Sn3Ge4C (space group P3m1), -0.75% biaxial strain in the (10-10) plane by LDA (remark: doubtful) → density of states within about 0.2 eV of the Fermi level 0.085 states/eV per atom
V$_3$Zn$_3$B (space group #227) by GGA-PBE → largest spin moment on one atom 0.000 μB
Ta3NbN4O4 (space group Cm), +2% biaxial strain in the (001) plane by vdW-DF-C09 → theoretical smallest direct gap 2.099 eV
Mg2IBr3, sheet by GGA-PBEsol (remark: doubtful) → ionization potential 6.6 eV
Cu3Zn2S5 (space group I4/mmm) by GGA-PBEsol → formation energy -0.3 eV per atom
CaCu$_5$ (space group #191), (11$\bar{2}$0) biaxial strain, ε = +0.5% by GGA-PBEsol (remark: doubtful) → strain normal to the (11-20) plane -0.507 %
HfSi$_4$C$_5$ (space group #156) by GGA-PBEsol → lattice constant a 3.152 Å, lattice constant c 13.19 Å, density 5.134 g/cm³, mean distance to the nearest neighbour 1.916 Å
ScInB2O6 (space group R-3), -2.4% uniaxial strain along [1-100] by GGA-PBEsol → energy relative to the unstrained cell 4.510 meV/atom, uniaxial stress, positive in tension -5.606 GPa
SnGeSe$_2$ (space group #8) by GGA-PBEsol → mean distance from the Se site to its 6 nearest neighbours 2.886 Å
Al$_5$PAsSb$_3$ (space group #160) by PBE+D3(BJ) → theoretical smallest direct gap 0.362 eV
Pb$_2$SbTaO$_6$ (space group #25) by r2SCAN+rVV10 (remark: doubtful: it includes the strain energy of another functional's geometry) → formation energy -1.9 eV per atom
InScN$_2$ (space group #123) by GGA-PBEsol → lattice constant a 3.220 Å, lattice constant c 4.607 Å, density 6.529 g/cm³, mean distance to the nearest neighbour 2.277 Å
ordered In0.5Ga0.5AlO3 (space group Cm), uniaxially strained by +1.5% along [001], zero transverse strain by LDA → mean electron effective mass 0.29 electron masses
LaYLu$_2$O$_6$ (space group #123) by GGA-PBEsol → density 7.697 g/cm³, mean distance to the nearest neighbour 2.253 Å, lattice constant a 4.173 Å, lattice constant c 8.345 Å, mean distance from the Lu site to its 6 nearest neighbours 2.087 Å
Pb$_3$STe$_2$ (space group #139), +2.4% [001] uniaxial strain by GGA-PBE → volume 34 Å³ per atom
PdAu6CoIn2 (space group P3m1) by GGA-PBE (remark: not the ground state) → net magnetic moment 0.2 μB per atom
ZrNi (space group #62) by GGA-PBEsol → density 7.701 g/cm³, mean distance to the nearest neighbour 2.592 Å, lattice constant a 6.259 Å, lattice constant b 4.100 Å, lattice constant c 5.039 Å, mean distance from the Zr site to its 7 nearest neighbours 2.686 Å
strontium oxide (SrO) (space group #129) by r2SCAN+rVV10 → volume 16 Å³ per atom [measured: SrO (Fm-3m): volume 17.19 Å³/atom (298 K, diffraction)]
silica (SiO$_2$) (space group #46) by PET-MAD-S 1.6 (machine-learned potential) → volume 18 Å³ per atom [measured: SiO2 (P3121): volume 12.58 Å³/atom (diffraction)]
MgBa$_2$TeO$_6$ (space group #225) by r²SCAN → theoretical band gap 2.9 eV
Li8HfO6 (space group R-3), +2% biaxial strain in the (0001) plane, other dimensions held by HSE06@PBE → theoretical band gap 6.8 eV
Nb2O5 (space group I4/mmm) by r2SCAN+rVV10 (remark: doubtful: it includes the strain energy of another functional's geometry) → formation energy -2.8 eV per atom [measured: Nb2O5 (phase not stated): formation enthalpy -455.2 kcal/mol (298 K, combustion calorimetry)]
BaTiTe$_3$ (space group #194) by WC → formation energy -1.1 eV per atom
Na$_7$LiB$_4$O$_{10}$ (space group #1), (001) biaxial strain, ε = +1% by GGA-PBE → lattice constant a 6.502 Å, lattice constant b 6.589 Å, lattice constant c 6.653 Å, density 2.395 g/cm³, mean distance to the nearest neighbour 1.710 Å, shortest distance from Li to its first shell of neighbours 2.021 Å
La$_2$PbSnO$_6$ (space group #123) by LDA (remark: doubtful) → density of states within about 0.2 eV of the Fermi level 0.288 states/eV per atom
LiZn (space group #65) by GGA-PBEsol → density of states within about 0.4 eV of the Fermi level 0.316 states/eV per atom, energy relative to the Fd-3m order 70.47 meV/atom
rhombohedral KNbO3 (space group R3m) by WC → theoretical band gap 1.8 eV
diamond cubic tin by PBEsol+SOC → density of states within about 0.2 eV of the Fermi level 0.074 states/eV per atom
WMoS$_3$Se (space group #156) by GGA-PBE → theoretical smallest direct gap 1.616 eV
CdFeNi$_4$O$_8$ (space group #216) by PBE+U → largest spin moment on one atom 4.180 μB
ZrCo$_2$ (space group #227) by PW91 → density of states within about 0.2 eV of the Fermi level 1.229 states/eV per atom
MoFeIn (space group #107) by PET-OMat-S (machine-learned potential) → lowest optical phonon at the zone centre (negative if imaginary) 115.3 cm⁻¹